Computed values

MACE-MPA-0 (machine-learned potential) predicts that CNbW (space group P4/nmm, #129) has a lowest optical-branch frequency at the BZ center (negative for an imaginary mode) of 116.8 cm⁻¹.

DFT-PBEsol predicts that FeSi-type cobalt monogermanide (at 4 GPa) has a volume per atom of 11.7 Å^3/atom.

DFT-PBE predicts that Ba4GaO8Ta (space group C2/m, #12) (+3.6% uniaxial strain along [100], other dimensions held) (remark: doubtful) has a hole effective mass (harmonic mean over directions) of 4.275 m_0 and an E_strain of 8.515 meV/atom.

DFT-PBE gives Pb5S4Se (space group I4/mmm) (at 6 GPa) a volume per atom of 25.2 Å^3/atom.

DFT-HSE06 predicts that Al2AsP (space group P-4m2, #115) (+4.5% shear strain between [001] and [110]) has a calculated smallest direct gap of 2.084 eV.

DFT (LDA) predicts that SSe5TiZr2 (space group Cm, #8) has a volume per atom of 22.1 Å^3/atom.

Measurements on BrISr (Pnma) find an optical gap of 5.7 eV (78 K). rev-vdW-DF2 predicts that BrISr (space group P3m1, #156) has a calculated smallest direct gap of 3.873 eV.

DFT (LDA) predicts that Co2Fe3Pd2 (space group R3m, #160) has a lattice constant a of 2.576 Å, a c-axis lattice parameter of 42.86 Å, a crystallographic density D_x of 10.08 g/cm^3, a ⟨d_NN⟩ of 2.454 Å, a min. Fe–1NN distance of 2.376 Å and a d_max from Fe to its first coordination shell of 2.620 Å.

Experimentally, SnO2 (P42/mnm) has a volume of 11.91 Å³/atom (diffraction). rSCAN gives fluorite-type tin(IV) oxide a volume per atom of 10.7 Å^3/atom.

DFT-PBEsol gives Cr2N5Ti2Zr (space group R3m, #160) a near-Fermi-level density of states (DOS, window half-width ≈ 0.2 eV) of 0.365 states/eV per atom, a spin polarization near E_F of -16.39 % and a maximum local spin moment of 2.220 μ_B.

DFT-PBE predicts that CHfNZr (space group R3m, #160) (remark: doubtful: it includes the strain energy of another functional's geometry) has a formation energy per atom of -1.40 eV per atom.

MACE-MPA-0 (machine-learned potential) gives BiO3Ti (space group Pm-3m, #221) a bulk modulus B_0 of 182 GPa.

PBE+SOC predicts that cubic Laves phase CaNi2 (at 1.5 GPa) has a near-Fermi-level density of states (DOS, window half-width ≈ 0.2 eV) of 0.912 states/eV per atom.

PET-OMat-S (machine-learned potential) gives C3Hf4N (space group R-3m, #166) a volume per atom of 12.3 Å^3/atom.

rSCAN gives LiScSe2 (space group Imma, #74) a hole effective mass (harmonic mean over directions) of 0.398 m_0.

SCAN gives a sheet of HfSn2S5Se (-1.5% biaxial strain in its plane) a calculated energy band gap of 1.01 eV.